DFT results

formula	symmetry	case	theory	remark	volume [Å³/atom]	experiment
BiPd	Pm-3m, no. 221	-	r2SCAN meta-GGA	-	21.2	BiPd (P63/mmc): volume 22.04 Å³/atom (diffraction)
LaBiTi2O6	R32, no. 155	-	RPBE	-	12.8	-
L12 FePt3	-	-	MACE-MPA-0 (machine-learned potential)	not the ground state	15.0	volume 14.42 Å³/atom (diffraction)
WMo	Cmme	at 6 GPa	EAM (force field)	-	15.5	-
α-PbO2	-	biaxially strained by -1% in the (100) plane	DFT (PBEsol)	-	13.6	unstrained PbO2 (Pbcn): volume 13.49 Å³/atom (diffraction)
CaZrMoO6	P312, no. 149	-	DFT (PBEsol)	-	13.3	-
hcp Co	P6_3/mmc, no. 194	biaxially strained by +2.4% in the (0001) plane	DFT (PBEsol)	-	10.7	unstrained Co (P63/mmc): volume 11.08 Å³/atom (diffraction)
Na2YTe2F	Cmmm, no. 65	-	DFT (PBEsol)	-	27.8	-
Ge2As2Te5	P-3m1, no. 164	biaxially strained by -3.6% in the (0001) plane	rev-vdW-DF2	-	26.7	-
β-MoGe2	-	at 3 GPa	PET-OMAD-S (machine-learned potential)	-	14.6	MoGe2 (Pnma) at ambient pressure: volume 15.65 Å³/atom (diffraction)
WMoN2	P6_3/mmc, no. 194	-	DFT (PBEsol)	-	9.9	-
InVTe2Se2	P-6m2	-	PBE+D3(BJ)	-	23.9	-
Ga3Al2PAs4	R3m, no. 160	uniaxially strained by -2% along [0001]	MACE-MPA-0+D3(BJ) (machine-learned potential)	-	22.1	-
Ga2NP	R3m, no. 160	-	SevenNet-0 (machine-learned potential)	-	16.7	-
Ba2LaAu3O6	P4/mmm	-	DFT (PBEsol)	-	17.6	-
SrHfNi4Si4	C2/m	-3% biaxial strain in the (010) plane	DFT (PBEsol)	-	13.9	-
Nb5Ge3	I4/mcm	-2% biaxial strain in the (001) plane	r2SCAN meta-GGA	-	16.4	-
Ge3Sn	P-4m2, no. 115	-	DFT (PBEsol)	-	25.7	-
NaCl-type SnSe	-	-	DFT-LDA	-	25.7	volume 27.27 Å³/atom (diffraction)
MgAl3	Cmmm, no. 65	-	SevenNet-0 (machine-learned potential)	-	17.8	-
Co3Au3Sn2	R3m, no. 160	at 2 GPa	PET-OMat-S (machine-learned potential)	-	17.3	-
LiAlVO4	Imma, no. 74	-	PBE+U	-	10.0	-
LuNbC2	R-3m, no. 166	-	DFT (PBEsol)	-	12.3	-
Hf3S4Se2	P-3m1, no. 164	-	PBE+D3(BJ)	-	22.4	-